Computed values

Q: What does PBEsol give for ScCuOTe (R-3m)?
A: The V/N is 16.5 A^3/atom.

Q: What does r²SCAN give for rhombohedral C1 Ge7 Si6 (R3m) (at a pressure of 8 GPa)?
A: The V/N is 18.5 A^3/atom.

Task: estimate the PET-OMat-S (machine-learned potential) result for tetragonal copper scandium aluminum telluride CuSc4AlTe8 (P-42m).
Answer: V/N 36.0 A^3/atom

Q: What does PBEsol give for Fe7Ni (Cmmm)?
A: The V/N is 10.8 A^3/atom.

Q: What does SevenNet-0 (machine-learned potential) give for monoclinic strontium zirconium lead oxide Sr2ZrPbO6 (P21/c)?
A: The V/N is 14.8 A^3/atom.

Task: estimate the r²SCAN result for In5SbAs4 (I4/mmm) (at 2 GPa).
Answer: V/N 23.4 A^3/atom

Task: estimate the r²SCAN result for Ge4Si7C (P3m1).
Answer: V/N 19.3 A^3/atom

Task: estimate the r²SCAN result for RhNiCu3Al5 (P4mm) (-1% biaxial strain in the (100) plane).
Answer: V/N 12.7 A^3/atom

Task: estimate the PET-MAD-S 1.6 (machine-learned potential) result for monoclinic As1 Bi2 In8 P3 (Pm).
Answer: V/N 25.2 A^3/atom

Task: estimate the r²SCAN result for scheelite-type YVO4 (-1.2% biaxial strain parallel to (100)).
Answer: V/N 11.7 A^3/atom
When unstrained YVO4 (I41/amd) is measured, the volume is 13.28 Å³/atom (diffraction).

Task: estimate the r²SCAN result for orthorhombic La-Cu-Al-Ga compound La2Cu2AlGa5 (Amm2).
Answer: V/N 19.2 A^3/atom

Task: estimate the vdW-DF-cx result for W2CoCuAl4 (R-3m).
Answer: V/N 13.9 A^3/atom

Q: What does PBEsol give for tetragonal Ta-W-Mo compound TaW2Mo5 (I4/mmm)?
A: The V/N is 15.6 A^3/atom.

Q: What does r²SCAN give for eta2-AlCu (+1.5% biaxial strain parallel to (001))?
A: The V/N is 14.0 A^3/atom.
Experiment gives unstrained AlCu (C2/m) a volume of 14.03 Å³/atom (diffraction).

Task: estimate the PBEsol result for triclinic Be1 Li2 Si1 Te4 (P1) (+1.5% biaxial strain parallel to (001)).
Answer: V/N 28.7 A^3/atom

Q: What does rev-vdW-DF2 give for monoclinic As3 Sb1 Se2 Te4 (Pm)?
A: The V/N is 27.7 A^3/atom.

Task: estimate the r²SCAN result for monoclinic Pd-Au-In compound Pd3Au2In2 (C2/m).
Answer: V/N 17.2 A^3/atom

Task: estimate the rVV10 result for trigonal Pt1 Se1 Te1 (P-3m1).
Answer: V/N 24.1 A^3/atom

Q: What does SevenNet-0+D3(BJ) (machine-learned potential) give for β-GaSe (P63/mmc) (-0.5% uniaxial strain along [0001])?
A: The V/N is 24.7 A^3/atom.
As measured, unstrained GaSe (P63/mmc) has a volume of 24.13 Å³/atom (diffraction).

Q: What does PBEsol give for tetragonal Mg-Sc-Co compound Mg2Sc2Co (I4/mmm) (at a pressure of 8 GPa)?
A: The V/N is 17.5 A^3/atom.

Q: What does PET-MAD-S 1.6 (machine-learned potential) give for orthorhombic cesium potassium arsenide CsKAs3 (Fmmm)?
A: The V/N is 36.2 A^3/atom.

Q: What does MACE-MPA-0 (machine-learned potential) give for monoclinic Ag1 O8 P2 Rh1 (C2/m) (+1% biaxial strain parallel to (001))?
A: The V/N is 13.2 A^3/atom.

Q: What does HSE06 give for FeB-type TiB ([100] axis strained uniaxially by +3%)?
A: The V/N is 10.7 A^3/atom.
When unstrained TiB (Pnma) is measured, the volume is 10.67 Å³/atom (diffraction).

Q: What does rev-vdW-DF2 give for rhombohedral N2 O2 Pt1 (R-3m)?
A: The V/N is 13.7 A^3/atom.

Q: What does PBEsol give for scheelite-type ScVO4 (I41/a) (-1.6% uniaxial strain along [110])?
A: The V/N is 10.3 A^3/atom.
Measurements on unstrained ScVO4 (I41/amd) find a volume of 11.79 Å³/atom (296 K, diffraction).

Q: What does HSE06 give for Sr3AsClBr2 (P4/mmm) (+1% biaxial strain in the (001) plane)?
A: The V/N is 34.8 A^3/atom.

Q: What does r²SCAN give for hexagonal Bi1 P2 Sc3 (P63/mmc) ([0001] axis strained uniaxially by -3%)?
A: The V/N is 21.1 A^3/atom.

Task: estimate the r²SCAN result for tetragonal barium iridium oxide Ba2IrO4 (I4/mmm) (+0.8% biaxial strain parallel to (100)).
Answer: V/N 15.5 A^3/atom

Q: What does MACE-MPA-0 (machine-learned potential) give for tetragonal Hf-Ru-Co compound Hf5Ru4Co (P4/mmm)?
A: The V/N is 16.8 A^3/atom.

Task: estimate the PBEsol result for monoclinic Ag2 Cd1 Se2 Sn1 Te2 (C2).
Answer: V/N 29.9 A^3/atom

Q: What does HSE06 give for rhombohedral chromium tin carbide Cr2SnC (R3m)?
A: The V/N is 14.4 A^3/atom.

Q: What does r²SCAN give for TaNbO5 (Pm) (at 2.5 GPa)?
A: The V/N is 13.7 A^3/atom.